Simulation summary

Formula; Space group; System; experiment; Functional; Remark; Theoretical smallest direct gap [eV]
diamond (carbon); -; (110) face, H-capped slab of thickness 8.8 Å; bulk C (diamond, Fd-3m): smallest direct gap 7.3 eV; PBE0@PBE; -; 3.495
aluminum orthoniobate (AlNbO4); Cmmm; (100) face, 9.5 Å thick layer; -; hybrid DFT (HSE06); -; 0.896
CuPt-ordered Al0.5Ga0.5As; -; -; -; GLLB-SC; -; 1.250
3R-MoSe2; R3m; -; MoSe2 (P63/mmc): smallest direct gap 1.54 eV (spectroscopic ellipsometry); rev-vdW-DF2; -; 1.486
indium orthoniobate (InNbO4); P2/c; (001) face, 10.3 Å thick layer; -; HSE03; -; 3.892
rock-salt calcia; -; (001) face, 14.2 Å thick layer; bulk CaO (NaCl type, Fm-3m): smallest direct gap 6.88 eV (single crystal, 2 K, direct gap at X point); HSE06@PBE; -; 4.332
β-InGaO3; -; -; band gap 3.3 eV (β-Ga2O3 type, approximate); HSE06@PBE; -; 3.106
ordered Mg0.5Zn0.5O; R-3m; (11-20) face, 8.9 Å thick layer; Mg0.5Zn0.5O (alloy, P63mc): band gap 4.5 eV (film); DFT-PBE; -; 1.249
yttrium orthoniobate (YNbO4); P2_1; (100) face, 5.2 Å thick layer; bulk YNbO4 (monoclinic fergusonite, C2/c): band gap 4.55 eV (powder, UV-vis diffuse reflectance); PBE0@PBE; -; 5.391
YAlInN3; P3m1; -; -; DFT (r2SCAN); -; 2.385
lead dichloride (PbCl2); Fm-3m; (110) face, 7.3 Å thick layer; PbCl2 (Pnma): band gap 4.86 eV (probably a direct gap, at an unstated temperature, from optical spectra, on microcrystals embedded in NaCl); hybrid DFT (HSE06); -; 4.237
w-BN; P63mc; (11-20) surface, 10.2 Å film; BN (hexagonal (layered), P63/mmc): smallest direct gap 6.42 eV (film, 300 K, photocurrent excitation spectroscopy); DFT-PBEsol; -; 4.204
ordered AlAs0.5Sb0.5; R3m; -; -; TPSS; -; 0.631
SnGeO4; Cmmm; (010) surface, 9.8 Å film; -; DFT-PBEsol; -; 1.003
Ru2GeSi; P21; -; RuSi0.5Ge0.5 (alloy, P213): band gap 0.2 eV (electrical transport); hybrid DFT (HSE06); doubtful: the step to a band edge, which was taken from another method's bands, may not hold here; 0.760
Cd2As3I; C2/c; -; -; HSE06@PBE; -; 1.712
stishovite (SiO2); P42/mnm; (100) surface, 12.7 Å film; bulk SiO2 (P42/mnm): optical gap 8.75 eV (single crystal, 290 K, optical absorption threshold); HSE06@PBE; -; 6.524
BiAsN2F2; C2/c; 2D sheet, number of layers: 2; -; DFT (LDA); -; 2.185
SrCa2F6; -; (110)-oriented film, ~10 Å slab cut parallel to {111} of the cubic parent structure, with Cl occupying the outermost F sites; -; PBE0@PBE; -; 7.577
B1 zinc monoxide; -; -; ZnO (wurtzite, P63mc): band gap 3.37 eV (bulk); hybrid DFT (HSE06); -; 3.484
rhombohedral germanium(II) telluride; -; (11-20) face, 22.9 Å thick layer; -; HSEsol; -; 0.690
WSSe; Cm; sheet, 1 layer; WSSe (alloy, P63/mmc): optical gap 1.77 eV (1 layer, micro-photoluminescence peak); DFT (LDA); -; 1.729
Bi2O2Te; I4/mmm; (101) surface, 7.6 Å film; -; DFT (r2SCAN); -; 1.593
Ge2SiH; -; 2D sheet, chlorine replacing the outermost hydrogen; -; hybrid DFT (HSE06); -; 1.472